{"compound": "TiBaS3", "space_group": "Cc", "experiment": "TiBaS3 (quasi-1D hexagonal, P63cm): band gap = 0.35 eV (polarised infrared transmission)", "method": "r²SCAN", "r2SCAN band gap without spin-orbit coupling [eV]": 0.66}
{"compound": "Mg2Al4Si5O18", "space_group": "P1", "method": "r²SCAN", "closest Si–O contact distance [Å]": 1.57, "closest Al–O contact distance [Å]": 1.70, "closest Mg–O contact distance [Å]": 1.97}
{"compound": "C26H24CdF2N8O10", "space_group": "P-1", "method": "r²SCAN+rVV10", "energy offset between the first and second valence bands [eV]": 0.01}
{"compound": "Al4Au3MgCa2", "space_group": "P-4m2", "method": "r²SCAN", "width of the hyperbolic frequency range [eV]": 0.00, "mean ε2 over 800–2500 nm (interband only, no Drude term)": 27}
{"compound": "Mo2PuLi2O10", "space_group": "P-1", "method": "r²SCAN+U", "closest Mo–O contact distance [Å]": 1.75, "closest Pu–O contact distance [Å]": 1.76, "closest Li–O contact distance [Å]": 2.00}
{"compound": "PtPd2Ni", "space_group": "P4/mmm", "method": "r²SCAN", "nickel site moment [Bohr magnetons]": 1.01, "palladium site moment [Bohr magnetons]": 0.32, "platinum site moment [Bohr magnetons]": 0.36}
{"compound": "AgPtCa4", "space_group": "P4/mmm", "method": "r²SCAN", "lightness (L*)": 90, "CIELAB a*": -6, "colour coordinate b*": 6, "chroma C*": 8}
{"compound": "Sn2TlNaI6", "space_group": "R3", "method": "r²SCAN+rVV10", "calculated bandgap [eV]": 1.4}
{"compound": "Gd3Fe4CmO12", "space_group": "Pm", "method": "r²SCAN+U", "Gd-site μ_spin magnitude (incl. SOC) [Bohr magnetons]": 6.82, "Fe-site μ_spin magnitude (incl. SOC) [Bohr magnetons]": 3.93, "Cm spin moment magnitude (with SOC) [Bohr magnetons]": 6.18, "net spin magnetisation including spin-orbit coupling [μB per formula unit]": 0.14}
{"compound": "Ti4C3Sb", "space_group": "P6_3/mmc", "method": "r²SCAN", "imaginary part of the interband dielectric function at 3 eV": 16, "imaginary part of the interband dielectric function at 5 eV": 10}
{"compound": "La4RhPt3", "space_group": "Pmm2", "method": "r²SCAN", "modulus of rigidity [GPa]": 21.6, "Young's modulus [GPa]": 59.9, "Poisson's ratio": 0.39, "density ρ [g/cm3]": 10.4, "bulk modulus B [GPa]": 87.2, "universal elastic anisotropy index": 0.99}
{"compound": "Ga8Cu3V2", "space_group": "I-43d", "method": "r²SCAN", "bulk elastic modulus [GPa]": 110}
{"compound": "SnInF3", "space_group": "Cm", "method": "r²SCAN+rVV10", "elastic modulus c44 [GPa]": 11.3, "elastic modulus c55 [GPa]": 14.6, "elastic modulus c66 [GPa]": 6.9, "elastic modulus c15 [GPa]": 2.4, "elastic modulus c25 [GPa]": -19.4, "elastic modulus c35 [GPa]": -1.9}
{"compound": "Al9Ca2Ba", "space_group": "R-3m", "method": "r²SCAN", "width of the hyperbolic frequency range [eV]": 0.00, "mean ε2 over 800–2500 nm (interband only, no Drude term)": 61}
{"compound": "Sn4AuAg3La2", "space_group": "P-4m2", "method": "r²SCAN", "plasma frequency ωp [eV]": 3.79, "rms Fermi velocity ⟨v_F²⟩^(1/2) [×10⁵ m/s]": 5.52, "electrical resistivity times electron MFP [×10⁻¹⁶ Ω m²]": 20.3, "lowest plasma frequency ωp [eV]": 3.21, "maximum plasma frequency [eV]": 4.05, "ρλ product along the best axis [×10⁻¹⁶ Ω m²]": 18.0}
{"compound": "AuCoTh2", "space_group": "P2_1/m", "method": "r²SCAN", "n(Th 6d) per atom summed over filled states": 2.9, "DOS-weighted average of E − EF over occupied Th 6d states [eV]": -2.23, "n(Th 5f) per atom summed over filled states": 0.5, "DOS-weighted average of E − EF over occupied Th 5f states [eV]": -1.65, "n(Co 3d) per atom summed over filled states": 7.9, "DOS-weighted average of E − EF over occupied Co 3d states [eV]": -1.86}
{"compound": "Ru2Sr6LiO12", "space_group": "C2/m", "method": "r²SCAN", "total magnetic moment per atom [μ_B/atom]": 0.0}
{"compound": "Cr2AsSe", "space_group": "P-6m2", "method": "r²SCAN", "mean atoms-in-molecules (AIM) basin volume for Cr [Å³]": 11.6, "mean atoms-in-molecules (AIM) basin volume for As [Å³]": 24.0, "mean atoms-in-molecules (AIM) basin volume for Se [Å³]": 24.9}
{"compound": "ZnAg2Sr6", "space_group": "Fmmm", "method": "r²SCAN", "bulk elastic modulus [GPa]": 20}
{"compound": "Ga3InAu4Ca2", "space_group": "P-4m2", "method": "r²SCAN", "lightness (L*)": 87, "CIELAB a*": -4, "colour coordinate b*": 6, "chroma C*": 7}
{"compound": "Y2Pd3PtIn2", "space_group": "P3m1", "method": "r²SCAN", "n(Y 4d) per atom summed over filled states": 1.9, "DOS-weighted average of E − EF over occupied Y 4d states [eV]": -2.57, "n(Pd 4d) per atom summed over filled states": 9.3, "DOS-weighted average of E − EF over occupied Pd 4d states [eV]": -3.16, "n(Pt 5d) per atom summed over filled states": 9.0, "DOS-weighted average of E − EF over occupied Pt 5d states [eV]": -3.30}
{"compound": "Sm2Te4O11", "space_group": "C2/c", "method": "HSE", "remark": "4f levels left out", "calculated Eg^dir [eV]": 4.79, "calculated Eg^SOC [eV]": 4.61, "calculated Eg^dir (with SOC) [eV]": 4.76}
{"compound": "ZnFeSb2", "space_group": "P-3m1", "method": "r²SCAN", "imaginary part of the interband dielectric function at 3 eV": 17, "imaginary part of the interband dielectric function at 5 eV": 7.4}
{"compound": "L21 MnNi2Si", "method": "r²SCAN", "PDOS(EF) of nickel 3d orbitals per eV per atom of Ni": 0.54, "PDOS(EF) of manganese 3d orbitals per eV per atom of Mn": 0.33, "PDOS(EF) of silicon 3p orbitals per eV per atom of Si": 0.36}
{"compound": "C7H5F2NO", "space_group": "P2_1", "method": "r²SCAN+rVV10 shifted to the HSE06 gap", "direct absorption onset at α = 1 μm⁻¹ [eV]": 5.01, "calculated E_onset − Eg [eV]": 0.22, "direct absorption onset at α = 10 μm⁻¹ [eV]": 5.10, "α_direct at λ = 589 nm [per μm]": 0.00, "ideal PCE at 0.5 μm absorber thickness (direct transitions only) [%]": 0.0}
{"compound": "Zn3YSi", "space_group": "I4mm", "method": "r²SCAN", "n(Y 4d) per atom summed over filled states": 2.6, "DOS-weighted average of E − EF over occupied Y 4d states [eV]": -2.64, "n(Zn 3d) per atom summed over filled states": 9.9, "DOS-weighted average of E − EF over occupied Zn 3d states [eV]": -7.87, "n(Si 3p) per atom summed over filled states": 3.8, "DOS-weighted average of E − EF over occupied Si 3p states [eV]": -3.49}
{"compound": "SnPt6Te2", "space_group": "I4mm", "method": "r²SCAN", "plasma frequency ωp [eV]": 2.85, "rms Fermi velocity ⟨v_F²⟩^(1/2) [×10⁵ m/s]": 4.35, "electrical resistivity times electron MFP [×10⁻¹⁶ Ω m²]": 27.9, "lowest plasma frequency ωp [eV]": 1.19, "maximum plasma frequency [eV]": 3.39, "ρλ product along the best axis [×10⁻¹⁶ Ω m²]": 20.0}
{"compound": "BaSbTe3", "space_group": "P2_12_12_1", "method": "r²SCAN+rVV10", "band gap pressure coefficient [meV/GPa]": -161, "calculated V(dE_g/dV) [eV]": 4.34, "calculated volume deformation potential of the minimum direct band gap [eV]": 6.11, "bulk modulus B [GPa]": 26.9}
{"compound": "Na2CaP2S6·8H2O", "space_group": "C2/c", "method": "r²SCAN+rVV10", "electron effective mass [m0]": 1.10}
{"compound": "Au4AgBa2Ge3", "space_group": "P-4m2", "method": "r²SCAN", "Fermi-level density of states [per eV per atom]": 0.41}
{"compound": "C4H10Cl4O2W", "space_group": "Cc", "method": "r²SCAN+rVV10", "convex hull distance ΔE_hull [meV atom⁻¹]": 163, "cohesive energy (E_coh) [eV atom⁻¹]": 4.03, "density ρ [g/cm3]": 2.66, "E_form (SOC) [eV atom⁻¹]": -0.530}
{"compound": "URh2Li2S6", "space_group": "C2/m", "method": "r²SCAN shifted to the HSE06 gap", "refractive index at 589 nm approximately along c*": 2.71, "refractive index n at 4° from [010] (λ = 589 nm)": 3.40, "n (λ = 589 nm, E at 5° to a)": 3.81}